Au$_{2}$Ta$_{3}$W$_{3}$ (space group R$\bar{3}$, no. 148), 2/2 superlattice / LDA (remark: doubtful: it includes the strain energy of another functional's geometry) / formation energy: 0.12 eV per atom
AlGaNi$_{2}$Pd$_{2}$Pt$_{2}$ (space group Pmmm, no. 47), 2/2 superlattice / PET-OMat-S (machine-learned potential) / formation energy: -0.52 eV per atom
Sc4RuCo (space group I422) / HSE06 / formation energy: -0.31 eV per atom
FeLi$_{2}$Nb$_{2}$Pb$_{2}$Ru (space group P$\bar{4}$m2, no. 115), 1/1 superlattice / HSE06 / formation energy: 0.07 eV per atom
MgCdSe2 (space group P4/mmm) / HSE06 (remark: doubtful: it includes the strain energy of another functional's geometry) / formation energy: -0.98 eV per atom
GeSeSnTe (space group R3m, no. 160) / HSE06 / formation energy: -0.22 eV per atom
Ir$_{2}$Ni$_{3}$ (space group I4/mmm, no. 139) / PET-OMat-S (machine-learned potential) / formation energy: 0.05 eV per atom
Pd3In (space group Pm-3m) / HSE06 / formation energy: -0.61 eV per atom; vs measured: Pd3In (I4/mmm): formation enthalpy = -0.5509 eV/atom (powder, 320 K, liquid-tin solution calorimetry)